Calculated properties

| Crystal | Symmetry | Case | Functional | Remark | Calculated band-gap energy [eV] | lab value |
|---|---|---|---|---|---|---|
| C54 TiSi<sub>2</sub> | Fddd, no. 70 | uniaxial [100] strain of +2.4%, laterally clamped | HSE06 hybrid DFT | - | 0.00 | unstrained TiSi2 (Fddd): band gap 0 eV (a metal, no gap) |
| Cu2AlBSe4 | I-4 | - | HSE06 hybrid DFT | - | 2.64 | - |
| SrZrN<sub>2</sub> | R-3m, no. 166 | +3.6% biaxial strain in (0001), no Poisson relaxation | r2SCAN0 | - | 2.22 | - |
| ordered Ba<sub>0.5</sub>Sr<sub>0.5</sub>Au<sub>2</sub> | Immm, no. 71 | - | HSE06 hybrid DFT | - | 0.00 | - |
| ordered Mg<sub>0.6</sub>Zn<sub>0.4</sub>O | Immm, no. 71 | - | HSE06 hybrid DFT | - | 4.49 | - |
| AgHg<sub>2</sub>AlSe<sub>4</sub> | I-42m, no. 121 | - | HSE06 hybrid DFT | - | 0.96 | - |
| In<sub>5</sub>GaAsP<sub>3</sub>Sb<sub>2</sub> | P1, no. 1 | - | HSE06 hybrid DFT | - | 0.57 | - |
| cubic ZnSe | - | - | TPSSh | - | 2.18 | band gap 2.82 eV (zincblende, 0 K) |
| Ir<sub>3</sub>Li | P4/mmm, no. 123 | - | MN12-SX | - | 0.00 | - |
| Na<sub>2</sub>HgS<sub>2</sub> | I4/mmm, no. 139 | - | r2SCANh | - | 2.56 | - |
| Al<sub>3</sub>InO<sub>4</sub>Cl<sub>4</sub> | Fmm2, no. 42 | - | DD-RSH-CAM | - | 7.57 | - |
| LiSnAs | R-3m, no. 166 | (10-10) plane strained biaxially by -2% | HSE06 hybrid DFT | - | 0.00 | - |
| Mg<sub>2</sub>CdZn<sub>3</sub>S<sub>6</sub> | P3m1, no. 156 | - | HSEsol | - | 1.59 | - |
| InGa2P2Sb | Imm2 | -0.75% uniaxial strain along [010] | DFT-LDA | - | 0.16 | - |
| SrCa3Sb8 | Cm | - | AM05 | - | 0.00 | - |
| AuNO<sub>3</sub> | R3c, no. 161 | lattice fixed to that of AgNO<sub>3</sub> | r2SCAN meta-GGA | doubtful: a control may not isolate what it is meant to, or may not be quite as described | 0.92 | - |